Calculated properties

## BeZn3S4 (space group P-43m)
PET-OMat-S (machine-learned potential) results
remark: without LO-TO splitting
highest zone-center phonon frequency: 482 cm-1

## CdHg4STe4 (space group Imm2)
GGA-PBEsol results
bulk modulus: 45 GPa

## MoPd4 (space group I4/m)
HSE results
bulk modulus: 220 GPa

## wurtzite SiGe (space group P63mc), at 4 GPa
Tersoff (force field) results
lowest optical phonon at the zone centre (negative if imaginary): 126.2 cm⁻¹

## TaNb5N3 (space group Cm)
PET-OMat-S (machine-learned potential) results
volume: 13.7 Å³/atom

## AgCaSi₃ (space group I4mm)
r2SCAN+SOC results
density of states within about 0.2 eV of the Fermi level: 0.204 states/eV per atom

## ordered Cs₁.₅Rb₀.₅Te (space group P4̄m2), (001) in-plane biaxial strain of -0.75%
PET-OMat-S (machine-learned potential) results
remark: without LO-TO splitting
highest zone-center phonon frequency: 75 cm-1

## Al₅N₂P₂As (space group R3m), -1% uniaxial strain parallel to [11̄00]
HSE results
volume: 16.4 Å³/atom

## La3In2Al (space group P-3m1)
r²SCAN results
volume: 30.0 Å³/atom

## KGeH₃ (space group R3m)
GW (G0W0 from r2SCAN) results
theoretical smallest direct gap: 3.356 eV

## PtSi₂ (space group Pnnm)
HSE results
density of states within about 0.2 eV of the Fermi level: 0.255 states/eV per atom

## SrNiO3 (space group Pm-3m)
TM results
remark: doubtful
net magnetic moment: 0.20 μB/atom

## HgSiSe (space group Pmn2₁)
LDA results
volume: 21.3 Å³/atom

## RuPt (space group P4/mmm), +3.6% shear strain between [100] and [001]
MACE-MPA-0 (machine-learned potential) results
remark: without LO-TO splitting
highest zone-center phonon frequency: 176 cm-1

## InNa₂KCl₆ (space group R3̄)
HSE results
theoretical band gap: 5.18 eV

## zinc-blende AlP
HSE results
theoretical smallest direct gap: 4.160 eV
experimental value: smallest direct gap 3.62 eV (zincblende, 300 K, excitonic gap, photoluminescence)

## InZnSc₂ (space group P4/mmm), under +2.25% shear between [100] and [001]
LDA results
density of states within about 0.2 eV of the Fermi level: 0.755 states/eV per atom
mean Fermi velocity: 2.662 10⁵ m/s
energy relative to the unstrained cell: 2.404 meV/atom
shear stress: 1.787 GPa

## CsK2ScP2O8 (space group P-3m1), -2.4% uniaxial strain along [11-20]
HSE results
theoretical band gap: 6.34 eV

## Cu₈PtNi (space group P4/m)
GGA-PBEsol results
volume: 11.6 Å³/atom

## NbLaSr₂O₆ (space group C2/m)
r²SCAN results
hole mass (harmonic mean over directions): 3.111 m_e
highest zone-centre vibration of the computed cell: 758.4 cm⁻¹

## SnAg₇ (space group Fm3̄m)
r2SCAN+SOC results
formation energy: 0.01 eV/atom

## Pb₃Sn₃Si₂ (space group P3m1), (0001) in-plane biaxial strain of +0.5%
PET-OMat-S (machine-learned potential) results
remark: without LO-TO splitting
highest zone-center phonon frequency: 388 cm-1

## MgCdO2 (space group R3m), +3.6% biaxial strain in the (0001) plane, other dimensions held
PET-OMat-S (machine-learned potential) results
energy relative to the unstrained cell: 23.17 meV/atom
mean in-plane stress, positive in tension: 6.627 GPa

## GeSe₂O₆ (space group P2₁/c), (100) in-plane biaxial strain of +1%
r²SCAN results
lattice constant a: 5.065 Å
lattice constant b: 6.948 Å
lattice constant c: 8.919 Å
density: 4.188 g/cm³
mean distance to the nearest neighbour: 1.735 Å
shortest distance from O to its first shell of neighbours: 1.710 Å
experimental value: unstrained GeSe2O6 (α, monoclinic, P21/c): density 4.336 g/cm³ (single crystal, X-ray density from lattice parameters)

## RhIr₂Mg₆ (space group P3̄m1)
SCAN results
formation energy: -0.42 eV/atom

## GaAl₂Zn₆V₃ (space group C2/m)
PET-OMat-S (machine-learned potential) results
bulk modulus: 116 GPa

## W₃Hf₂CN₄ (space group P3m1)
PET-OMat-S (machine-learned potential) results
shear modulus (Hill average): 189.1 GPa
Young's modulus (Hill average): 473.5 GPa
elastic constant C11: 586.6 GPa
elastic constant C12: 170.0 GPa
elastic constant C13: 170.6 GPa
elastic constant C33: 673.5 GPa

## Mg₃BN₃ (space group P4/mmm)
r²SCAN results
formation energy: -0.99 eV/atom

## AgPtNb₆ (space group Pm3̄)
PET-OMAD-S (machine-learned potential) results
bulk modulus: 180 GPa

## zinc-blende ZnS
Stillinger-Weber (force field) results
volume: 19.7 Å³/atom
experimental value: volume 19.84 Å³/atom (diffraction)

## Ag₂BaSiSe₂S₂ (space group Fmm2)
AM05 results
volume: 24.1 Å³/atom

## Pb2ScNbO6 (space group R-3)
r²SCAN results
volume: 13.4 Å³/atom